Computed values

As measured, InTe (P63/mmc) has a band gap of 1.8 eV (film, 2 layers, scanning tunnelling spectroscopy).
Task: estimate the GW (G0W0 from PBE) result for InTe (space group P63/mmc) (remark: doubtful: the step to a band edge, which was taken from another method's bands, may not hold here).
Answer: calculated band gap 0.65 eV

Q: What does HSE03 give for Ga2SbP2As (space group Imm2)?
A: The calculated band gap is 0.00 eV.

Measurements on ZnS (F-43m) find a band gap of 3.7 eV (295 K, optical transmission).
Task: estimate the PBE result for ZnS (space group P3m1).
Answer: calculated band gap 2.03 eV

Q: What does revPBE give for trigonal Fe2Ni (space group No. 164) (ε_biax = +1.5% in the (10-10) plane, all other strains zero)?
A: The calculated band gap is 0.00 eV.

Experimentally, AgCrSe2 (ordered layered phase, R3m) has a band gap of 0.5 eV (single crystal, optical conductivity from reflectivity).
Q: What does mBJ give for AgCrSe2 (space group R3m) (spins alternating (10-11) planes)?
A: The calculated band gap is 1.17 eV.

Measurements on BaTiO3 (Pm-3m) find a band gap of 3.41 eV (thermal gap from high-temperature equilibrium conductivity (above 600 C), conductivity minimum vs PO2).
Q: What does PBE+U give for cubic BaTiO3 (space group No. 221)?
A: The calculated band gap is 2.08 eV.

In experiments on Mo3Os (Pm-3n), the band gap is 0 eV (A15, a metal, no gap).
Task: estimate the LDA result for Cr3Si-type Mo3Os.
Answer: calculated band gap 0.00 eV

Q: What does HSE06 give for orthorhombic TiSiO4 (space group No. 65) (uniaxially strained by +2.4% along [100], zero transverse strain)?
A: The calculated band gap is 2.67 eV.

Q: What does PBE give for Cd3B2Pb3C2 (space group P-6m2) (on the lattice of Cd3B2Sn3C2)?
A: The calculated band gap is 0.00 eV.

Task: estimate the HSE06 result for a two-dimensional crystal of HfZrSnSe6 (keeping the HfZrTiSe6 lattice).
Answer: calculated band gap 0.69 eV

In the lab, Si0.5Ge0.5 (alloy, amorphous) shows an optical gap of 1.45 eV (film, hydrogenated a-Si,Ge:H, about 50 at.% Ge, glow discharge, Tauc plot).
Task: estimate the PBEsol result for orthorhombic ordered Si0.5Ge0.5 (space group No. 44) (keeping the SiSn lattice).
Answer: calculated band gap 0.00 eV

Task: estimate the PBE result for tetragonal Pb2HfZrO6 (space group No. 99) (biaxially strained by +2% in the (100) plane).
Answer: calculated band gap 2.10 eV

Q: What does GW (G0W0 from PBE) give for half-Heusler ZrPdSn (biaxially strained by +0.75% in the (111) plane)?
A: The calculated band gap is 0.61 eV.

Q: What does PBE give for VTaSi2 (space group Pmmm) (at 20 GPa)?
A: The calculated band gap is 0.00 eV.

Measurements on GaAs0.6Sb0.4 (alloy, F-43m) find a band gap of 0.95 eV (298 K, E0 transition; flash-evaporated films and bulk samples, optical measurement).
Task: estimate the PBE result for monoclinic ordered GaAs0.6Sb0.4 (space group No. 8).
Answer: calculated band gap 0.00 eV

Task: estimate the mBJ result for monoclinic ordered PbS0.375Se0.625 (space group No. 6) (biaxially strained by -0.8% in the (001) plane).
Answer: calculated band gap 0.88 eV

Q: What does PBE+D3 give for tetragonal Si2P2O (space group No. 139)?
A: The calculated band gap is 0.00 eV.

Q: What does WC give for hexagonal MoTiSi2 (space group No. 187)?
A: The calculated band gap is 0.00 eV.

Task: estimate the MS2 result for rhombohedral GePb2C2 (space group No. 160).
Answer: calculated band gap 0.00 eV

When unstrained TaGe2 (phase not stated) is measured, the band gap is 0 eV (metallic, no gap).
Q: What does LDA give for TaGe2 (space group I4/mmm) (+3% uniaxial strain along [100])?
A: The calculated band gap is 0.00 eV.

Q: What does PBE give for monoclinic ordered W0.125Mo0.875N (space group No. 8) (9 GPa)?
A: The calculated band gap is 0.00 eV.

Task: estimate the HSE06@PBE result for trigonal MgZnSSe (space group No. 156).
Answer: calculated band gap 3.06 eV

Task: estimate the r2SCANh result for tetragonal MgMnTe2 (space group No. 115).
Answer: calculated band gap 3.33 eV

Task: estimate the PBE result for Li2CaSiO4 (space group I-42m) (at 10 GPa).
Answer: calculated band gap 6.08 eV